According to optB86b-vdW, CdI2-type NiO$_2$ (+1.5% uniaxial deformation along [0001]) (remark: doubtful: it relaxed to a cell whose proportions differ from the given one's by over 8%) has a volume of 9.9 A^3/atom.
According to EAM (force field), FePd$_2$Ni$_5$ (I4/mmm) (at 6 gigapascals) has a volume of 11.7 A^3/atom.
According to HSE06 hybrid DFT, SrMg2Hg6 (Immm) has a volume of 25.3 A^3/atom.
According to DFT (PBEsol), Cd$_5$MgSe$_4$Te$_2$ (P3m1) has a volume of 29.8 A^3/atom.
According to DFT (PBEsol), K2NiF4-type Sr$_2$MoO$_4$ (+1% uniaxial deformation along [001]) has a volume of 13.9 A^3/atom.
At the HISS level, CsGeBiCl$_6$ (P312) shows a volume of 36.7 A^3/atom.
According to MACE-MPA-0 (machine-learned potential), Ga$_3$In$_4$As$_4$Sb$_3$ (R3m) has a volume of 29.7 A^3/atom.
At the DFT (PBEsol) level, Fe$_5$Co$_2$Ni (R3m) shows a volume of 11.0 A^3/atom.
At the r2SCAN meta-GGA level, HfZrTiRuN$_4$ (P2/m) (+3% biaxial strain parallel to (001)) shows a volume of 11.1 A^3/atom.
According to rVV10, Kr (Fm-3m) (at 8 GPa) has a volume of 28.5 A^3/atom.
According to DFT (PBEsol), Ir$_8$Ni (I4/mmm) (at 10 gigapascals) has a volume of 13.4 A^3/atom.
According to rVV10, C$_5$H$_4$P$_2$O$_3$Se$_2$ (P$\bar{1}$) (remark: doubtful: the cell isn't fully relaxed) has a volume of 14.6 A^3/atom.
At the DFT (PBEsol) level, Pd$_2$Ni$_{12}$CuAg (Cmmm) shows a volume of 11.4 A^3/atom.
According to TM, CrPt$_4$Au$_3$ (I4/mmm) has a volume of 15.5 A^3/atom.
According to PET-OMat-S (machine-learned potential), Sr$_2$MgSn$_3$ (Cm) has a volume of 30.8 A^3/atom.
In the lab, MgMoN2 (P63/mmc) shows a volume of 9.68 Å³/atom (298 K, diffraction). According to MACE-MPA-0 (machine-learned potential), layered hexagonal MgMoN$_2$ has a volume of 10.1 A^3/atom.
According to r2SCAN meta-GGA, ordered CuAl$_{0.5}$In$_{2.5}$P$_2$S$_2$ (I$\bar{4}$2m) has a volume of 22.7 A^3/atom.
At the DFT (PBEsol) level, Ag$_2$HgGeSe$_2$Te$_2$ (P1) shows a volume of 28.0 A^3/atom.
At the r2SCAN meta-GGA level, Fe$_4$CoSn$_2$ (R$\bar{3}$m) shows a volume of 14.1 A^3/atom.
According to r2SCAN+SOC, Ti$_3$V$_2$N$_4$ (C2/m) (at 4 gigapascals) has a volume of 9.8 A^3/atom.
According to MACE-MPA-0 (machine-learned potential), Ta$_2$RuPt (Cmmm) (-0.8% uniaxial deformation along [001]) (remark: doubtful) has a volume of 16.2 A^3/atom.
According to HSE06 hybrid DFT, Y$_3$AsS (P2$_1$/m) has a volume of 25.2 A^3/atom.
According to DFT (PBEsol), Ba2YFe3O8 (P4/mmm) (-2.25% biaxial strain in the (100) plane) (remark: doubtful) has a volume of 11.7 A^3/atom.
According to DFT (PBEsol), In5AgSeS7 (R3m) has a volume of 23.0 A^3/atom.